CrMn2Ru (space group Fm-3m) by MACE-MPA-0 (machine-learned potential) (remark: without LO-TO splitting) -> highest phonon wavenumber at q = 0 (without LO–TO splitting) 204 cm-1
MgZrCo (space group Cmcm), pressure: 6 GPa by PET-OMat-S (machine-learned potential) (remark: without LO-TO splitting) -> highest phonon wavenumber at q = 0 (without LO–TO splitting) 312 cm-1
InSb3P2As2 (space group Cm) by r²SCAN (remark: doubtful: it relaxed to a cell whose proportions differ from the given one's by over 8%; without LO-TO splitting) -> highest phonon wavenumber at q = 0 (without LO–TO splitting) 341 cm-1
dehydroxylated pyrophyllite (Al2Si4O11), uniaxial strain ∥ [010]: -0.75% by r²SCAN+D3(BJ) (remark: without LO-TO splitting) -> highest phonon wavenumber at q = 0 (without LO–TO splitting) 1144 cm-1
ordered ZrIn0.5Ga0.5 (space group P4/mmm) by HISS (remark: without LO-TO splitting) -> highest phonon wavenumber at q = 0 (without LO–TO splitting) 226 cm-1
KNiF2Cl2 (space group P4/mmm) by PET-OMat-S (machine-learned potential) (remark: without LO-TO splitting) -> highest phonon wavenumber at q = 0 (without LO–TO splitting) 419 cm-1
Pt2CuZn (space group Pmmm) by MACE-MPA-0 (machine-learned potential) (remark: without LO-TO splitting) -> highest phonon wavenumber at q = 0 (without LO–TO splitting) 191 cm-1
β-Si3N4 (space group P63/m), uniaxial strain ∥ [0001]: +1% by r²SCAN (remark: without LO-TO splitting) -> highest phonon wavenumber at q = 0 (without LO–TO splitting) 1060 cm-1 [observed: unstrained Si3N4 (beta, P63/m): highest zone-centre phonon = 1045 cm⁻¹ (ceramic, 300 K, micro-Raman)]
Rb2LiAlF6 (space group Fm-3m) by r²SCAN (remark: without LO-TO splitting) -> highest phonon wavenumber at q = 0 (without LO–TO splitting) 544 cm-1
Al3As2Sb (space group P3m1) by r²SCAN (remark: without LO-TO splitting) -> highest phonon wavenumber at q = 0 (without LO–TO splitting) 374 cm-1
In4N2PSb (space group Cm) by SevenNet-l3i5 (machine-learned potential) (remark: without LO-TO splitting) -> highest phonon wavenumber at q = 0 (without LO–TO splitting) 401 cm-1
CdZn4S3Te2 (space group R3m), -1.5% biaxial strain in the (11-20) plane by Stillinger-Weber (force field) (remark: without LO-TO splitting) -> highest phonon wavenumber at q = 0 (without LO–TO splitting) 450 cm-1
VF2Cl2 (space group P2/c), at 1.5 GPa by r²SCAN+D3(BJ) (remark: without LO-TO splitting) -> highest phonon wavenumber at q = 0 (without LO–TO splitting) 627 cm-1
CsK2Cu3As2 (space group R-3m), pressure: 4 GPa by r²SCAN (remark: without LO-TO splitting) -> highest phonon wavenumber at q = 0 (without LO–TO splitting) 313 cm-1
Rb2SnCd2Te4 (space group C2/m) by r²SCAN (remark: without LO-TO splitting) -> highest phonon wavenumber at q = 0 (without LO–TO splitting) 162 cm-1
ordered AlAs0.25Sb0.75 (space group P3m1) by r²SCAN (remark: without LO-TO splitting) -> highest phonon wavenumber at q = 0 (without LO–TO splitting) 357 cm-1
CsMgCuSe2 (space group Cmme) by MACE-MPA-0 (machine-learned potential) (remark: without LO-TO splitting) -> highest phonon wavenumber at q = 0 (without LO–TO splitting) 288 cm-1
delafossite CuGaO2, uniaxial strain ∥ [0001]: +0.8% by r²SCAN (remark: without LO-TO splitting) -> highest phonon wavenumber at q = 0 (without LO–TO splitting) 714 cm-1 [observed: unstrained CuGaO2 (rhombohedral delafossite, R-3m): highest zone-centre phonon = 729 cm⁻¹ (Raman spectroscopy)]
CaCu2SiTe4 (space group I-42m) by LDA (remark: without LO-TO splitting) -> highest phonon wavenumber at q = 0 (without LO–TO splitting) 356 cm-1
In2Ga2S3Se (space group Cm), ε_biax = +1% in the (100) plane by HSE06+D3(BJ) (remark: without LO-TO splitting) -> highest phonon wavenumber at q = 0 (without LO–TO splitting) 345 cm-1
MgYIr2Ga2 (space group P-3m1) by SevenNet-0 (machine-learned potential) (remark: without LO-TO splitting) -> highest phonon wavenumber at q = 0 (without LO–TO splitting) 262 cm-1
SrMoIr (space group P4/nmm) by HSE (remark: without LO-TO splitting) -> highest phonon wavenumber at q = 0 (without LO–TO splitting) 268 cm-1
Nb2MoNi (space group P4/mmm) by GGA-PBEsol (remark: without LO-TO splitting) -> highest phonon wavenumber at q = 0 (without LO–TO splitting) 251 cm-1
La2AuAg3 (space group Pmm2), pressure: 3 GPa by r²SCAN (remark: without LO-TO splitting) -> highest phonon wavenumber at q = 0 (without LO–TO splitting) 168 cm-1
HfZr2GeO8 (space group P-42m) by GGA-PBEsol (remark: without LO-TO splitting) -> highest phonon wavenumber at q = 0 (without LO–TO splitting) 729 cm-1
ordered InTe0.5Se0.5 (space group R3m) by MACE-MPA-0+D3(BJ) (machine-learned potential) (remark: without LO-TO splitting) -> highest phonon wavenumber at q = 0 (without LO–TO splitting) 202 cm-1
CsTlSe (space group C2/m) by GGA-PBEsol (remark: without LO-TO splitting) -> highest phonon wavenumber at q = 0 (without LO–TO splitting) 125 cm-1
SrBi2O4 (space group C2/m), +1.5% (100) biaxial strain, out-of-plane dimension fixed by rVV10 (remark: without LO-TO splitting) -> highest phonon wavenumber at q = 0 (without LO–TO splitting) 627 cm-1
La2SbSe (space group P4/mmm) by LDA (remark: without LO-TO splitting) -> highest phonon wavenumber at q = 0 (without LO–TO splitting) 178 cm-1
ordered Cs2Se0.5Te0.5 (space group P4/mmm) by r²SCAN (remark: without LO-TO splitting) -> highest phonon wavenumber at q = 0 (without LO–TO splitting) 93 cm-1
ordered ZnSe0.75Te0.25 (space group R3m) by GGA-PBEsol (remark: without LO-TO splitting) -> highest phonon wavenumber at q = 0 (without LO–TO splitting) 234 cm-1
MgRuAs (space group P4/nmm) by MACE-MPA-0 (machine-learned potential) (remark: without LO-TO splitting) -> highest phonon wavenumber at q = 0 (without LO–TO splitting) 261 cm-1